Simulation summary

Compound; Space group; Case; Functional; Remark; Result; lab value
platinum disulfide; P-3m1, no. 164; freestanding sheet, 2 layers; PBE; -; electron affinity 4.74 eV; -
Co3Cu; P-6m2; -; PBE; -; "elastic constant C13 99.32 GPa; elastic constant C33 323.4 GPa; elastic constant C44 65.53 GPa; largest spin moment on one atom 1.627 μB"; -
orthorhombic Sr2Si; Pnma; -; HSE06@PBE; -; computed band gap 0.86 eV; -
Ru2GeSi; P21; (100) surface, 9.6 Å film; PBE; -; "mean distance to the nearest neighbour 2.453 Å; distance between the film's outermost nuclei 8.157 Å; shortest distance between two atoms 2.400 Å"; -
HfZr3O8; Pmm2; Sb substituting for Zr (site 1 of 2), 1 in 6; AM05; -; "computed widest gap near the Fermi level 1.869 eV; computed gap between filled and empty levels 0.000 eV"; -
Hf2TiN3; I4/mmm, no. 139; (0 0 1) face, 6.7 Å film; PBEsol; -; density of states within about 0.2 eV of the Fermi level 0.382 states/eV per atom; -
TiIrO4; Cmmm, no. 65; neutral O vacancy (next to 1 Ir and 2 Ti), 24-atom cell; PBEsol; -; density of states within about 0.4 eV of the Fermi level 0.434 states/eV per atom; -
TiGeSb; P4/nmm; (100) surface, 5.5 Å film; PBEsol; -; density of states within about 0.2 eV of the Fermi level 0.911 states/eV per atom; -
In3Sn; I4/mmm, no. 139; -; PBE; doubtful: the cell and its end members may not have kept one structure; energy of mixing from In and Sn in the I4/mmm structure 3.547 meV/atom; -
CuPt-ordered GaAlAs2; -; (11-20) face, 8.0 Å film; HSE06@PBE; -; ionization potential 5.52 eV; -
Ge2AsP; Cm, no. 8; freestanding sheet, 2 layers; PBE+D3(BJ); doubtful; ionization potential 4.73 eV; -
titanium dioxide-II; -; (0 0 1) face, 9.8 Å film; PBEsol; -; surface energy 1.17 J/m2; TiO2 (rutile, P42/mnm): mean surface energy 2.2 J/m² (anhydrous surface)
MoSTe; R3m, no. 160; -; SevenNet-l3i5+D3(BJ) (machine-learned potential); -; volume 20.3 Å³/atom; -
Sr2TeSe; P4/mmm, no. 123; -; PBEsol; -; static dielectric constant 13.2; -
Sb4Se3Te3; P-1; sheet, 2 layers; MACE-MPA-0+D3(BJ) (machine-learned potential); -; cleavage energy 0.43 J/m2; -
Sn2S3Te; P3m1; Sb substituting for Te, 1 in 4; PBEsol; doubtful: it includes the strain energy of another functional's geometry; substitution energy 0.43 eV; -
S-phase MgCuAl2; -; -; PET-MAD-S 1.6 (machine-learned potential); -; volume 16.2 Å³/atom; volume 16.55 Å³/atom (diffraction)
LiAgTa2O6; R3, no. 146; neutral Ta vacancy (site 2 of 2), 40-atom cell, from the pure elements; PBEsol; -; formation energy 13.20 eV; -
Zn4TeS3; P-43m, no. 215; -; PBEsol; doubtful; static dielectric constant 10.1; -
Al3PAs2; I-4m2, no. 119; neutral P vacancy, 30-atom cell; AM05; -; "net spin moment of the cell 1 μB; largest spin moment on one atom 0.137 μB"; -
Cd5HgS3Te2Se; Pm, no. 6; -; Stillinger-Weber (force field); -; bulk modulus 53 GPa; -
TiMo7N8; P3m1; C substituting for N (site 2 of 4), 1 in 16; r2SCAN; -; "lattice constant a 5.758 Å; lattice constant c 5.589 Å; mean distance from the doped site to its 6 nearest neighbours 2.150 Å; change in volume per atom 0.466 %"; -
TiBiAl2O6; R3, no. 146; -; PBE; -; "density of states within about 0.4 eV of the Fermi level 0.355 states/eV per atom; spin polarisation near the Fermi level 97.98 %; largest spin moment on one atom 0.679 μB"; -
cubic mercury telluride; F-43m, no. 216; (1 1 0) face, 6.9 Å film; PBE; -; ionization potential 4.84 eV; HgTe (F-43m): ionisation energy 5.5 eV (photoelectric threshold)